Computed values

compound; space group; system; measured; theory; remark; result
Rh3Al4; No. 166; -; -; r²SCAN; -; average DOS within approximately ±0.2 eV of the Fermi level 0.453 states/eV per atom
GaBN2; No. 115; -; -; optB88-vdW; -; bulk modulus B_0 241 GPa
MgHgZn3S5; No. 44; -; -; v2-sregTM; -; m_e* 0.19 m_0
CsNO2; No. 152; -; -; SevenNet-0 (machine-learned potential); -; V/N 21.2 Å³/atom
MoCl3; No. 221; pressure: 1.5 GPa; -; PBEsol; -; "average DOS within approximately ±0.2 eV of the Fermi level 1.109 states/eV per atom; mean carrier speed at the Fermi energy 4.120 10⁵ m/s"
Pd4CuAgSn2; No. 129; -; -; TM; -; average DOS within approximately ±0.4 eV of the Fermi level 0.403 states/eV per atom
Ru2Rh2Cu2AlGa; No. 99; -; -; PBEsol; -; average DOS within approximately ±0.2 eV of the Fermi level 1.255 states/eV per atom
alpha-Fe; -; uniaxial strain ∥ [111]: -1.6%; unstrained Fe (bcc, Im-3m): saturation moment per atom 2.2 μB; PBEsol; -; magnetic moment 2.08 μB/atom
Be5Fe; No. 216; spin-paired calculation; -; PBEsol; -; "average DOS within approximately ±0.4 eV of the Fermi level 0.681 states/eV per atom; ΔE relative to the FM-initialized calculation 69.87 meV per Fe atom"
α-tetrathiafulvalene (C6H4S4); No. 14; pressure: 4 GPa; -; DD-r2SCANH; -; theoretical lowest direct bandgap 2.300 eV
MnRh2Pt6; No. 12; -; -; TM; not the ground state; "average DOS within approximately ±0.2 eV of the Fermi level 1.287 states/eV per atom; spin polarization around the Fermi energy 26.86 %; largest on-site spin moment 3.571 μB"
AsSe; P21/c; +2% uniaxial strain along [010]; -; HSE06+D3(BJ); -; theoretical lowest direct bandgap 2.221 eV
Ti3NiS6; No. 148; uniaxial strain ∥ [1-100]: +3%; unstrained Ni0.3333TiS2 (alloy): band gap 0 eV (a metal, no gap); PBEsol; -; theoretical band gap E_g 0.00 eV
RuCo3GeSi3; R3; -; -; AM05; -; average DOS within approximately ±0.2 eV of the Fermi level 0.794 states/eV per atom
Cu3Au-type TiPt3; -; +1% [001] uniaxial strain, lateral dimensions fixed; -; optB88-vdW; doubtful; "average DOS within approximately ±0.2 eV of the Fermi level 0.547 states/eV per atom; mean carrier speed at the Fermi energy 2.178 10⁵ m/s"
AsCl5; No. 14; same cell size and shape as SbCl5; -; HSE06+D3; -; theoretical lowest direct bandgap 2.761 eV
SbI2; No. 12; -; -; r2SCAN+D3(BJ); -; V/N 39.9 Å³/atom
MnRh5Cu2; No. 139; +1.6% biaxial strain parallel to (100), zero out-of-plane strain; -; HSEsol; -; "average DOS within approximately ±0.2 eV of the Fermi level 0.671 states/eV per atom; spin polarization around the Fermi energy 28.41 %; largest on-site spin moment 4.236 μB"
In3GaN4; No. 166; pressure: 7.5 GPa; -; SCAN0; -; theoretical lowest direct bandgap 2.789 eV
SiO2; No. 4; -; SiO2 (amorphous, fused quartz fiber): density 2.2 g/cm³; PBEsol; -; "lattice constant a 4.984 angstrom; unit-cell edge length b 8.309 angstrom; lattice parameter c 5.068 angstrom; density 2.183 g/cc; avg. NN distance r_NN 1.611 angstrom; conventional unit cell angle β 119.4 °"
Cs3KAg2P2; Pm; -; -; LDA; -; ΔE_f -0.37 eV per atom
YPdP; No. 187; -; -; PBEsol; without LO-TO splitting; highest phonon wavenumber at q = 0 (without LO–TO splitting) 328 cm⁻¹
IrGe4; P3121; -1.5% biaxial strain in the (0001) plane; -; vdW-DF-cx; -; average DOS within approximately ±0.4 eV of the Fermi level 0.238 states/eV per atom
Mg4Zn3O7; No. 166; -1% (0001) biaxial strain; -; PBEsol; -; "hole effective mass (harmonic mean over directions) 1.175 m_0; E_strain 2.372 meV per atom; mean in-plane normal stress in the tension-positive convention -3.758 GPa"